DFT results

When a neutral Zn-on-Sr antisite (7-fold site) in Sr3Zn3Al (P-1) (28-atom cell, from the pure elements) is calculated with DFT (PBEsol), the E_form is 0.86 eV.

We ran rSCAN on a neutral Ga interstitial in Ga2Sn2Bi (I4/mmm) (25-atom cell, from the pure elements) (remark: doubtful: it includes the strain energy of another functional's geometry) and found that its E_form is 0.01 eV.

We ran DFT (PBEsol) on the (001) surface of ReTe2 (Pa-3) (13.1 Å film) and found that its surface energy γ is 0.66 J/m2.

When a (11-20)-oriented trigonal Ga₂Al₂NP₃ surface (P3m1) (5.5 Å film) is calculated with PBEsol+D3, the ionization potential (IP) is 5.45 eV.

We ran r2SCAN+rVV10 on a neutral O vacancy in MnPd2O6 (P-31m) (27-atom cell) and found that its mean outward relaxation of the nearest neighbours around the defect is -0.006 Å and its largest displacement of a host atom is 0.117 Å.

In the lab, GeBi4Te7 (P-3m1) shows a band gap of 0.21 eV (powder, temperature dependence of resistivity in the intrinsic region). When GeBi4Te7 (P-3m1) is calculated with hybrid DFT (HSE06), the theoretical widest band gap in the vicinity of the Fermi level is 0.962 eV and the theoretical energy of the lowest unoccupied state relative to the highest occupied state is 0.962 eV.

We ran DFT (PBEsol) on Hᵢ× in tetragonal YMnPt₆ (P4/mmm) (32-atom cell, from the pure elements) and found that its E_form is 0.02 eV.

We ran HISS on the (10-11) surface of WN2 (P6422) (15.8 Å film) and found that its theoretical lowest direct bandgap is 1.293 eV.

When the (11-20) surface of PtAuAg2 (P-6m2) (5.6 Å film) is calculated with DFT (LDA) (remark: doubtful: it includes the strain energy of another functional's geometry), the surface energy γ is 1.91 J/m2.

We ran PBEsol+D3(BJ) on a sheet of BiTe2 (C2/m) (3 layers) (remark: doubtful) and found that its electron band mass is 0.17 m0.

We ran hybrid DFT (HSE06) on rhombohedral Pt₃Ni (R-3m) and found that its theoretical energy band gap is 0.00 eV.

When S substituting for O (site 2 of 4) in SrBi2O4 (C2/m) (1 in 16) is calculated with r2SCAN+rVV10, the substitution energy is 1.84 eV.

We ran HSEsol on trigonal Ba₃RuFe₂O₉ (P-3m1) and found that its magnetization M is 0.80 μ_B/atom.

We ran r2SCAN+SOC on Nᵢ× in monoclinic Pt₂Cu₃ (Pm) (30-atom cell) and found that its electronic density of states near the Fermi level (within about 0.4 eV) is 0.519 states/eV per atom.

When S substituting for F in Cs3TeO3F3 (R3) (1 in 9) is calculated with hybrid DFT (HSE06), the lattice constant a is 6.817 Å, the length of lattice vector c is 17.23 Å, the ⟨dNN⟩ at the dopant site is 2.411 Å and the change in cell volume per atom is 4.144 %.

When a neutral Se vacancy (next to 4 Pd) in Pd5CuSe8 (I-4m2) (28-atom cell, from the pure elements) is calculated with r2SCAN+D3(BJ)-ATM (remark: doubtful: it includes the strain energy of another functional's geometry), the E_form is 1.63 eV.

We ran hybrid DFT (HSE06) on V_Ta× in orthorhombic TaW₃N₄ (Pmm2) (32-atom cell) and found that its electronic density of states near the Fermi level (within about 0.4 eV) is 0.323 states/eV per atom.

When a (0 1 0)-oriented monoclinic Mg₂CdTe₃ surface (Cc) (20.5 Å film) is calculated with DFT (LDA) (remark: doubtful: it includes the strain energy of another functional's geometry), the surface energy γ is 0.38 J/m2.

When Si_Ni× (site 2 of 3) in tetragonal La₂Ni₄AgSi₃ (P-4m2) (30-atom cell) is calculated with DFT (PBEsol), the electronic density of states near the Fermi level (within about 0.4 eV) is 0.631 states/eV per atom.

When a (1 0 0)-oriented tetragonal ZrMn₂P₂ surface (I4/mmm) (7.6 Å film) is calculated with DFT (LDA) (remark: doubtful), the electronic density of states near the Fermi level (within about 0.2 eV) is 1.123 states/eV per atom.

We ran DFT (r2SCAN) on Rb_Sr in orthorhombic strontium peroxide (Cmcm) (1 in 12) and found that its lattice constant a is 5.258 Å, its cell length b is 8.182 Å, its length of lattice vector c is 4.943 Å, its mean distance between the dopant and its 8 nearest neighbours is 2.764 Å and its change in cell volume per atom is 1.989 %.

We ran DFT (r2SCAN) on orthorhombic Sr₂MgRh₄As₃ (C222) and found that its lattice constant a is 5.950 Å, its cell length b is 5.951 Å and its length of lattice vector c is 10.58 Å.

We ran DFT (r2SCAN) on monoclinic CdSn₅S₆ (C2/m) and found that its crystal density is 5.135 g cm⁻³, its average distance from each atom to its closest neighbor is 2.751 Å, its lattice constant a is 7.110 Å, its cell length b is 12.13 Å, its length of lattice vector c is 7.132 Å and its angle β between the conventional lattice vectors a and c is 109.2 deg.

When orthorhombic Sc₆Ag₅Cu (Immm) is calculated with hybrid DFT (HSE06), the electronic density of states near the Fermi level (within about 0.4 eV) is 0.573 states/eV per atom.